When the neutral point defect V_{Ti} in tetragonal ordered Ti₀.₅Zr₀.₅N [P4/mmm, No. 123] (cell size N_atoms = 32) is calculated with DFT-r2SCAN, the avg. 1NN radial relaxation around the defect (+ outward, − inward) is 0.134 Å and the displacement d_max of the most displaced host atom is 0.136 Å.

When the neutral point defect V_{Cd} in trigonal ordered Cd₀.₂₅Zn₀.₇₅S [P3m1, No. 156] (cell size N_atoms = 32) is calculated with DFT-PBEsol, the avg. 1NN radial relaxation around the defect (+ outward, − inward) is -0.209 Å and the displacement d_max of the most displaced host atom is 0.247 Å.

We ran r²SCAN+rVV10 on a 2D sheet of gallium telluride (GaTe) and found that its ionization potential is 5.55 eV.

When the neutral point defect V_{C} (site 1 of 3) in rhombohedral Ti₈C₅ [R-3m, No. 166] (cell size N_atoms = 26) is calculated with DFT-PBEsol, the average DOS within approximately ±0.4 eV of the Fermi level is 0.614 states/eV per atom.

We ran rSCAN on hexagonal PbGe₂ [P-6m2, No. 187] and found that its average DOS within approximately ±0.4 eV of the Fermi level is 0.193 states/eV per atom.

We ran PBE+D3(BJ) on the point defect N_{S} (next to 3 Ta) in trigonal TaWS₂Se₂ [P3m1, No. 156] (substituted fraction x = 1/8) (remark: doubtful) and found that its average DOS within approximately ±0.4 eV of the Fermi level is 0.340 states/eV per atom.

When the orthorhombic nickel germanide(010) surface (5.1 Å slab) is calculated with DFT (LDA), the average nearest-neighbor distance is 2.283 Å, the slab thickness d between the centres of the outermost atoms is 3.296 Å and the shortest interatomic distance d_min is 2.280 Å.

We ran CHGNet 0.3.0 (machine-learned potential) on the tetragonal ordered In₀.₆Ga₀.₄As(100) surface [I-4m2, No. 119] (4.3 Å slab) and found that its E_surf is 0.19 J m-2.

When half-Heusler NbCoSn is calculated with PET-OMat-S (machine-learned potential), the enthalpy of formation is -0.31 eV/atom.

We ran DFT-HSE06 on a 2D sheet of rhombohedral Sb₂SeTe₂ [R-3m, No. 166] (N = 2 layers) and found that its calculated minimum direct band gap is 0.746 eV. When bulk Sb2SeTe2 (alloy, R-3m) is measured, the band gap is 0.24 eV (300 K, infrared transmission).

When the (100) surface plane of orthorhombic titanium orthosilicate (TiSiO₄) [Cmmm, No. 65] (6.3 Å slab) is calculated with DFT-PBE, the electron affinity (EA) is 4.69 eV.

When the neutral point defect V_{Se} (site 6 of 7) in monoclinic TiPt₃SSe₇ [Pm, No. 6] (cell size N_atoms = 24) is calculated with PBE+D3(BJ), the avg. 1NN radial relaxation around the defect (+ outward, − inward) is 0.006 Å and the displacement d_max of the most displaced host atom is 0.078 Å.